According to SevenNet-l3i5 (machine-learned potential), Sc<sub>2</sub>HfSiO<sub>7</sub> in Cm has a volume of 13.3 A^3/atom.
At the SCAN level, Ta in Fm-3m shows an average DOS within approximately ±0.2 eV of the Fermi level of 1.128 states/eV per atom and an average v<sub>F</sub> of 6.051 10⁵ m/s.
At the r2SCAN meta-GGA level, ordered Si<sub>0.5</sub>Ge<sub>0.5</sub> in C2/c (pressurized to 2 GPa) shows a d<sub>max</sub> from Si to its first coordination shell of 2.383 Å and a relative volume change of -2.222 %.
According to GFN1-xTB (tight binding), NaCl-type CuCl has a Hill shear modulus of 25.37 GPa, a Young's modulus (Voigt–Reuss–Hill average) of 69.22 GPa, an energy relative to wurtzite of 45.43 meV atom⁻¹ and a Poisson's ratio ν<sub>H</sub> in the Hill approximation of 0.364. In experiments on CuCl (F-43m), the shear modulus is 8.9 GPa and the Young's modulus is 24.8 GPa. In experiments on CuCl (zincblende, F-43m), the Poisson's ratio is 0.396 (Hill average from single-crystal stiffnesses, ultrasonic pulse).
At the DFT (PBE) level, SrCdF<sub>4</sub> in P4/mmm (remark: without LO-TO splitting) shows a top zone-centre optical mode of 363 cm^-1.
At the PET-OMAD-S+D3(BJ) (machine-learned potential) level, ordered SnPtS<sub>3.5</sub>Se<sub>0.5</sub> in P3m1 (remark: doubtful: it relaxed to a cell whose proportions differ from the given one's by over 8%) shows a volume of 18.5 A^3/atom.
At the r2SCAN meta-GGA level, β-Fe<sub>2</sub>PO<sub>5</sub> (uniaxially strained by +1% along [110]) shows a lattice parameter along the a axis of 5.357 Å, a unit-cell parameter c of 12.45 Å, a density of 4.140 g/cc, a mean nearest-neighbour (NN) spacing of 1.726 Å, a shortest bond length from Fe to its first coordination sphere of 2.053 Å and a d<sub>max</sub> from Fe to its first coordination shell of 2.079 Å. In the lab, unstrained Fe2PO5 (β, I41/amd) shows a = 5.336, c = 12.457 Å. In the lab, unstrained Fe2PO5 (Pnma) shows a density of 4.18 g/cm³ (single crystal, direct density measurement).
At the rigid-ion Morse (force field) level, MgCoO<sub>2</sub> in P3m1 (remark: not the ground state) shows a volume of 12.0 A^3/atom.
According to PET-OMat-S (machine-learned potential), 4H-SiC in P63mc (+1.5% biaxial strain in the (0001) plane) (remark: without LO-TO splitting) has a top zone-centre optical mode of 883 cm^-1. Experimentally, unstrained SiC (3-layer polytype, F-43m) has a highest zone-centre phonon of 795 cm⁻¹ (Raman).
According to DFT (PBE), Zr<sub>10</sub>Al<sub>3</sub>Sb<sub>3</sub> in P-62m ((0001) in-plane biaxial strain of +1.2%) has an average DOS within approximately ±0.4 eV of the Fermi level of 0.654 states/eV per atom, an E(ε) − E(0) of 5.187 meV atom⁻¹ and an average in-plane stress (tensile positive) of 3.087 GPa.
According to RPBE, YGaO<sub>3</sub> in R-3 (R-3 chemical order, 43% hetero-pairs) (remark: doubtful: it includes the strain energy of another functional's geometry) has an energy relative to the R32 ordering with 71% unlike pairs of 24.36 meV atom⁻¹.
At the DFT (PBE) level, pyrite-type PtSb<sub>2</sub> in Pa-3 shows an E<sub>f</sub> of -0.47 eV per atom. Experiment gives it a formation enthalpy of -159.6 kJ/mol (powder, high-temperature direct synthesis calorimetry).